Task: estimate the DFT (LDA) result for ordered BeCd0.5Zn0.5Se2 (R3m, no. 160).
Answer: CBM effective mass 0.14 m_e

Task: estimate the RS-DDH result for the lead cadmium tin sulfide Pb3CdSnS5 (R3m, no. 160) (+0.5% uniaxial strain along [0001]).
Answer: theoretical band gap Eg 0.65 eV

Q: What does DFT-r2SCAN give for the magnesium iron oxide MgFe2O3 (C2/m, no. 12) (remark: not the ground state)?
A: The average volume per atom is 9.7 Å^3/atom.

Task: estimate the DFT-PBEsol result for CoAuSn4 intermetallic (P4/mmm, no. 123).
Answer: bulk modulus B 89 GPa

Task: estimate the DFT (LDA) result for the magnesium silicide MgSi2 (R-3m, no. 166).
Answer: average volume per atom 18.5 Å^3/atom

Q: What does r²SCAN+D3(BJ) give for chromium silicon tritelluride (CrSiTe3) (R-3, no. 148) (+2.4% uniaxial strain along [1-100], other dimensions held)?
A: The largest single-site spin moment (m_max) is 3.342 μB, the strain energy is 4.932 meV atom⁻¹ and the tension-positive uniaxial stress is 2.325 GPa.
When unstrained CrSiTe3 (layered rhombohedral, R-3) is measured, the ordered moment is 2.86 μB (single crystal, for Cr, 2 K, dc magnetization).

Task: estimate the DFT-PBEsol result for TiIr intermetallic (Cmmm, no. 65) (-1.5% biaxial strain in the (001) plane).
Answer: average volume per atom 14.3 Å^3/atom
As measured, unstrained TiIr (P4/mmm) has a volume of 14.74 Å³/atom (diffraction).

Task: estimate the vdW-DF3-opt1 result for BiSbOS2 (Ima2).
Answer: orientationally averaged effective hole mass (harmonic average) 0.527 m_e

Task: estimate the TM result for the silver iron tin sulfide Ag2FeSnS4 (Fmm2, no. 42).
Answer: largest single-site spin moment (m_max) 3.107 μB

Task: estimate the DFT-PBEsol result for the beryllium zinc sulfide BeZnS2 (P-4m2, no. 115) (at 3 GPa).
Answer: dilatation ΔV/V -3.140 %

Q: What does OFR2 give for Mn5Ni intermetallic (P-62m, no. 189)?
A: The electronic density of states near the Fermi level (within about 0.2 eV) is 1.281 states/eV per atom.

Task: estimate the DD-PBE0 result for MoOBr2Cl2 (P1).
Answer: theoretical band gap Eg 1.80 eV